Computed values

crystal & symmetry & case & theory & remark & result & lab value \\
\hline
Si5C3Ge2 & R3m & at 5 GPa & DFT (PBEsol) & - & lattice constant a 3.009 Å; lattice constant c 49.82 Å; density 4.104 g/cm³; mean distance to the nearest neighbour 2.056 Å; shortest distance from Ge to its first shell of neighbours 2.422 Å; longest distance from Ge to its first shell of neighbours 3.009 Å & - \\
MnCoAs$_{2}$ & Pmn2$_{1}$ & under 8 GPa & DFT-LDA & - & magnetic moment 0.24 μB/atom & - \\
NbHfBaKO$_{6}$ & F$\bar{4}$3m & - & DFT (r2SCAN) & doubtful & hole mass (harmonic mean over directions) 1.411 m_e & - \\
layered lithium cobalt oxide & R$\bar{3}$m & - & DFT (PBEsol) & - & lattice constant a 2.815 Å; lattice constant c 13.80 Å; density 5.148 g/cm³; mean distance to the nearest neighbour 1.951 Å; shortest distance from Co to another atom 1.908 Å & a = 2.816, c = 14.056 Å (alpha-NaFeO2 type), density 5.1 g/cm³ (α-NaFeO2 type, theoretical (X-ray) density) \\
tetragonal copper(I) sulfide & - & -1% strain applied along the [110] axis & r2SCAN+D3(BJ)-ATM & - & energy relative to the unstrained cell 0.341 meV/atom; uniaxial stress, positive in tension -0.743 GPa & - \\
Al$_{2}$GaInO$_{6}$ & Cm & +3% (100) biaxial strain & DFT (PBEsol) & - & volume 11.2 Å³/atom & - \\
nitratine (sodium nitrate) & - & +0.5% strain applied along the [11$\bar{2}$0] axis & DFT (r2SCAN) & - & volume 12.1 Å³/atom & unstrained NaNO3 (R-3c): volume 12.48 Å³/atom (293 K, diffraction) \\
AlB$_{4}$N$_{5}$ & R3m & -2% (10$\bar{1}$0) biaxial strain & GFN1-xTB (tight binding) & doubtful & electron effective mass 2.19 m_e & - \\
Mg5ZnS6 & C2/m & - & SevenNet-0 (machine-learned potential) & - & volume 17.6 Å³/atom & - \\
Ge3Si5 & Cm & +1% uniaxial strain along [100] & DFT (r2SCAN) & - & theoretical smallest direct gap 1.053 eV & - \\
CuNi$_{2}$Co & P2/m & -2.4% strain applied along the [010] axis & MACE-MPA-0 (machine-learned potential) & - & energy relative to the unstrained cell 5.632 meV/atom; uniaxial stress, positive in tension -7.015 GPa & - \\
AuPt & R$\bar{3}$m & - & RPBE & - & density of states within about 0.4 eV of the Fermi level 0.654 states/eV per atom & - \\
Co₂Fe₂Ge₂Nd & Pnnm & - & DFT (PBE) & - & lattice constant a 6.740 Å; lattice constant b 7.808 Å; lattice constant c 4.027 Å & - \\
wurtzite cadmium selenide & - & - & SCAN & - & theoretical smallest direct gap 0.981 eV & band gap 1.7 eV (hexagonal) \\
GeSi$_{3}$C$_{3}$Sn & P3m1 & - & PET-OMat-S (machine-learned potential) & doubtful: it includes the strain energy of another functional's geometry & formation energy 0.01 eV/atom & - \\
Cd₃SSeTe & P3m1 & +3% isotropic strain within the (0001) plane & Stillinger-Weber (force field) & - & volume 29.8 Å³/atom & - \\
Mg$_{2}$CaSb$_{2}$ & P$\bar{3}$m1 & -1.5% (0001) biaxial strain & DFT (PBEsol) & - & lowest optical phonon at the zone centre (negative if imaginary) 79.63 cm⁻¹; mean electronic relative permittivity 10.69; long-wavelength refractive index (mean over directions) 3.270 & - \\
SnPbCl$_{4}$ & R$\bar{3}$m & -2.4% (11$\bar{2}$0) biaxial strain & MACE-MPA-0 (machine-learned potential) & - & volume 28.3 Å³/atom & - \\
scandium tantalate & P$\bar{1}$ & - & HSEsol & - & theoretical smallest direct gap 5.001 eV & - \\
ZrSnS4 & P3m1 & +1.5% shear strain between [1-100] and [0001] & HSE06@PBE & - & theoretical band gap 1.84 eV & - \\
γ-TiAl & P4/mmm & +1% uniaxial strain along [100] & MACE-MPA-0 (machine-learned potential) & without LO-TO splitting & highest zone-center phonon 276 cm-1 & - \\
Mn$_{2}$PI & Cm & -1% strain applied along the [100] axis & DFT (PBE) & doubtful & electron effective mass 0.68 m_e & - \\
HgPb$_{2}$Se$_{3}$ & P$\bar{3}$m1 & - & PET-OMat-S (machine-learned potential) & - & formation energy -0.17 eV/atom & - \\
Sb$_{2}$SeTe$_{2}$ & - & atomically thin sheet, both in-plane lattice constants changed by -1.5% & hybrid DFT (HSE06) & doubtful & ionization potential 4.89 eV & - \\